[LDA] C [Fd3̄m, No. 227], at 1.5 GPa: volume = 5.5 Å³/atom; vs measured: C (Fd-3m) at ambient pressure: volume 5.67 Å³/atom (313 K, diffraction)
[vdW-DF-cx] Ge2Sc2Te5 [P3m1]: formation energy = -0.73 eV/atom
[HSE06@PBE] Ga2AlB3N6 [R3], at 6 GPa: calculated band gap = 2.57 eV
[PBE+D3(BJ)] Se5 Te3 W4 [P3m1, No. 156], -0.5% uniaxial strain along [1-100]: mean transverse strain = 0.088 %
[SevenNet-0 (machine-learned potential)] Lu1 O4 Ta1 [P4̄m2, No. 115]: lowest optical phonon at the zone centre (negative if imaginary) = -122.5 cm⁻¹
[HSE06@PBE] Al3 Ga1 In2 N4 P2 [P1, No. 1], +2.4% biaxial strain in the (001) plane: calculated band gap = 1.98 eV
[LDA] In1 O4 P1 [Pnma, No. 62], +2.4% uniaxial strain along [010]: calculated band gap = 2.80 eV; vs measured: unstrained In1 O4 P1 (orthorhombic, Cmcm): band gap 4.5 eV
[PBEsol] Ag4In4Se7S [R3m], on the lattice of Ag4Bi4Se7S: mean distance to the nearest neighbour = 2.808 Å, mean distance from the In site to its 6 nearest neighbours = 2.858 Å
[HSE06@PBE] defect chalcopyrite ZnGa₂S₄, -2% biaxial strain in the (001) plane: calculated smallest direct gap = 3.503 eV
[r2SCAN] Mn2SiGe [P21]: density of states within about 0.2 eV of the Fermi level = 0.298 states/eV per atom, spin polarisation near the Fermi level = -47.16 %, largest spin moment on one atom = 2.286 μB
[PBE] Hf1 O8 Zr3 [P4̄m2, No. 115], +2.25% biaxial strain in the (100) plane: lattice constant c = 10.77 Å, density = 6.814 g/cm³, mean distance to the nearest neighbour = 2.065 Å, shortest distance from O to its first shell of neighbours = 2.046 Å, longest distance from O to its first shell of neighbours = 2.094 Å, strain normal to the (100) plane = -1.722 %
[r2SCAN] Ge1 Pd1 Pt1 Si1 [Pmc2₁, No. 26]: density of states within about 0.2 eV of the Fermi level = 0.246 states/eV per atom
[PBEsol] Ge1 Hf1 O4 [Cmmm, No. 65]: calculated smallest direct gap = 1.473 eV
[TPSS] Ag1 Li3 [P6₃/mmc, No. 194]: density of states within about 0.2 eV of the Fermi level = 0.355 states/eV per atom
[r2SCAN] Zn6S2Se3Te [P3m1] (remark: doubtful: it includes the strain energy of another functional's geometry): formation energy = -0.82 eV/atom
[LDA] zinc-blende GaP, -2% uniaxial strain along [110]: hole mass (harmonic mean over directions) = 0.218 m_e, energy relative to the unstrained cell = 3.656 meV/atom, uniaxial stress, positive in tension = -2.979 GPa; vs measured: unstrained GaP (cubic, F-43m): hole mass 0.6 m_e